Simulation summary

(010)-oriented MgSiSb$_{2}$ surface [Pna2$_{1}$], 4.5 Å film by HSE06@PBE => calculated band gap 1.41 eV
(110)-oriented rock-salt sodium bromide surface [Fm-3m], 10.6 Å film by HSE06 hybrid DFT => calculated band gap 4.72 eV [observed: bulk NaBr (rock-salt, Fm-3m): band gap = 7.5 eV (approximate)]
(11-20)-oriented TiSiC$_{2}$ surface [P3m1], 8.0 Å film by WC => calculated band gap 0.74 eV
InGaSSe [R3m], sheet, 1 layer by HSE06 hybrid DFT => calculated band gap 2.80 eV
(001)-oriented rutile germanium(IV) oxide surface [P4$_{2}$/mnm], 5.8 Å film by HSE06@PBE => calculated band gap 3.95 eV [observed: bulk GeO2 (rutile, P42/mnm): band gap = 4.6 eV]
vacancy-ordered double perovskite Rb2TeCl6 [Fm-3m], (111) surface, 6.1 Å film by GGA-PBE => calculated band gap 2.76 eV [observed: bulk Rb2TeCl6 (Fm-3m): optical gap = 2.38 eV (300 K, diffuse reflectance)]
antifluorite Li2S [Fm-3m], (110) surface, 8.1 Å film by HSE06@PBE => calculated band gap 4.52 eV
(001)-oriented Ru$_{2}$Rh surface [C2/c], 10.6 Å film by r2SCAN meta-GGA => calculated band gap 0.00 eV
Au$_{3}$In$_{2}$Ga$_{4}$ [P-3m1] by GGA-PBE => calculated band gap 0.00 eV
(0001)-oriented trigonal tellurium surface [P3$_{2}$21], 21.9 Å film by GGA-PBE => calculated band gap 0.00 eV [observed: bulk Te (P3221): band gap = 0.33 eV]
ScAlO3 [R32] by r2SCAN meta-GGA => calculated band gap 4.98 eV
(10-10)-oriented wurtzite cadmium monosulfide surface, 7.3 Å film by HSE06@PBE => calculated band gap 2.47 eV [observed: bulk CdS (greenockite, P63mc): band gap = 2.4 eV]
tetragonal perovskite strontium zirconium trioxide by HSE06@PBE => calculated band gap 5.50 eV
Os$_{2}$CrFeSb$_{6}$As$_{2}$ [Cm] by GGA-PBEsol => calculated band gap 0.00 eV
CdTeMoO$_{6}$ [P-42$_{1}$m] by r2SCAN+D3(BJ) => calculated band gap 3.45 eV [observed: band gap = 3.59 eV (tetragonal)]
yttrium monoarsenide, (001)-cut slab, about 12 Å thick, with La for the outermost Y by HSE06 hybrid DFT (remark: doubtful: the step to a band edge, which was taken from another method's bands, may not hold here) => calculated band gap 0.00 eV
MnNbP2 [P-3m1], (10-10) surface, 5.6 Å film by GGA-PBEsol => calculated band gap 0.00 eV
BaSr$_{2}$Sn$_{3}$O$_{9}$ [P-3m1] by HSE06@PBE => calculated band gap 2.55 eV
alpha-quartz SiO2 [P3121] by GGA-PBE => calculated band gap 5.85 eV [observed: band gap = 9.0 eV (quartz, approximate)]
SiGe [Imm2], (010) surface, 12.9 Å film, hydrogen-capped by GGA-PBE => calculated band gap 0.54 eV [observed: Si0.5Ge0.5 (alloy, amorphous): optical gap = 1.45 eV (film, hydrogenated a-Si,Ge:H, about 50 at.% Ge, glow discharge, Tauc plot)]
(001)-oriented Mg$_{2}$ZnSi$_{2}$ surface [P2/c], 13.3 Å film by GGA-PBE => calculated band gap 0.00 eV
InGa4As5 [I-4], (100) surface, 4.6 Å film by GGA-PBEsol => calculated band gap 0.48 eV [observed: Ga0.8In0.2As (alloy, F-43m): band gap = 1.13 eV (film, 300 K, direct, epitaxial single crystal on (100) GaAs, n = 1e17 to 1e18 cm-3, electroreflectance)]
Al$_{2}$Cu, (110)-cut slab, about 12 Å thick, with Sn for the outermost Al by GGA-PBEsol => calculated band gap 0.00 eV
(100)-oriented In$_{2}$AlP$_{3}$ surface [I-4m2], 4.1 Å film by HSE06@PBE => calculated band gap 2.45 eV